Simulation summary

optB88-vdW gives orthorhombic TaNb2Ru3GeSi2 [No. 38] a calculated energy band gap of 0.00 eV.

r2SCAN gives a neutral missing As atom in tetragonal LaRhNiSnAs [No. 129] (supercell of 30 atoms) an average outward relaxation of the first-neighbor shell around the defect of -0.588 Å and a max. displacement of host atoms of 1.485 Å.

BEEF-vdW predicts that a Sr substitutional on Ti in B2 TiRu (1 out of 16) (remark: doubtful: it includes the strain energy of another functional's geometry) has a substitution energy E_sub of 4.57 eV.

optPBE-vdW gives the (010) facet of monoclinic potassium gold chloride K5AuCl4 [No. 12] (6.7-Å-thick slab) a calculated energy band gap of 2.81 eV.

PBEsol predicts that the (0001) surface of V4W [R-3m] (13.0 Å film) has a surface energy σ of 3.17 J m-2.

SOGGA11 gives Mn3Si [R-3m] a cell volume per atom of 12.1 Å^3/atom. As measured, Mn3Si (Fm-3m) has a volume of 11.67 Å³/atom (diffraction).

PBEsol predicts that a Na substitutional on Ta in rhombohedral barium lanthanum tantalum oxide Ba2LaTaO6 [No. 148] (1 out of 4) (remark: doubtful) has a substitution energy E_sub of 13.26 eV.

PBEsol predicts that Au substituting for Ni in HfPdNiAl [P63mc] (1 in 8) has a substitution energy E_sub of 0.02 eV.

LDA predicts that the (110) facet of cubic Sc-Ir-Co-Ga compound ScIrCoGa [No. 216] (6.4-Å-thick slab) has a D(E) averaged from about 0.2 eV below to about 0.2 eV above EF of 0.622 states/eV per atom.

PET-OMat-S (machine-learned potential) gives a sheet of TiMoS4 [Cm] (1 layer) (remark: doubtful: it includes the strain energy of another functional's geometry) an E_form of -1.00 eV atom⁻¹.

LDA predicts that the (100) facet of orthorhombic Sr-Pd-Ga compound Sr2Pd2Ga [No. 71] (6.5-Å-thick slab) has a surface energy σ of 1.02 J m-2.

HSE06 predicts that rhombohedral cadmium aluminum indium oxide Cd2AlIn3O8 [No. 166] has an elastic Debye temperature θD of 420.3 K.

PBEsol predicts that neutral antisite Sc on the Zn sublattice (site 3 of 3) in tetragonal Sc-Ag-Zn compound Sc4AgZn5 [No. 123] (relative to the pure elements, supercell of 40 atoms) has a defect formation energy of 1.70 eV.

PBEsol predicts that a thin film exposing the (0001) face of Ni-Sn compound Ni2Sn3 (film thickness ~11 Å) has a D(E) averaged from about 0.2 eV below to about 0.2 eV above EF of 0.634 states/eV per atom.

HISS+SOC gives the (11-20) facet of rhombohedral HgAsP [No. 160] (7.0-Å-thick slab) a CBM depth below vacuum of 4.78 eV.

HSE06 predicts that the (10-10) facet of hexagonal Zr-Rh-Pd-Al compound Zr3Rh2PdAl3 [No. 189] (18.5-Å-thick slab) has a D(E) averaged from about 0.2 eV below to about 0.2 eV above EF of 0.450 states/eV per atom.